First-principles data

Calculations on Ni₅Ag (No. 123) with GGA-PBEsol (remark: without LO-TO splitting) yield a highest zone-center phonon of 288 cm⁻¹.
With GGA-PBEsol, we obtain for NbW₂Ir₃ (No. 123) (remark: without LO-TO splitting) a highest zone-center phonon of 219 cm⁻¹.
With GGA-PBEsol, we obtain for BaTa₂P₂ (No. 139) (remark: without LO-TO splitting) a highest zone-center phonon of 332 cm⁻¹.
Calculations on Rh₄As₄Te₃S (No. 8) (on the lattice of Rh4As4Se3S) with GGA-PBEsol (remark: without LO-TO splitting) yield a highest zone-center phonon of 366 cm⁻¹.
With SevenNet-0 (machine-learned potential), we obtain for NbVW (No. 164) (+5.4% shear strain between [0001] and [1-100]) (remark: without LO-TO splitting) a highest zone-center phonon of 216 cm⁻¹.
Experimentally, BaSi2 (orthorhombic, Pnma) has a highest zone-centre phonon of 486 cm⁻¹ (film, Raman microscopy). Calculations on orthorhombic barium disilicide (+1.5% uniaxial strain along [001]) with r²SCAN (remark: without LO-TO splitting) yield a highest zone-center phonon of 505 cm⁻¹.
With EAM (force field), we obtain for NiPt₃ (No. 221) (on the lattice of TaPt3) (remark: without LO-TO splitting) a highest zone-center phonon of 141 cm⁻¹.
With DFT-LDA, we obtain for nickel(II) telluride (NiTe) (No. 166) (remark: without LO-TO splitting) a highest zone-center phonon of 255 cm⁻¹.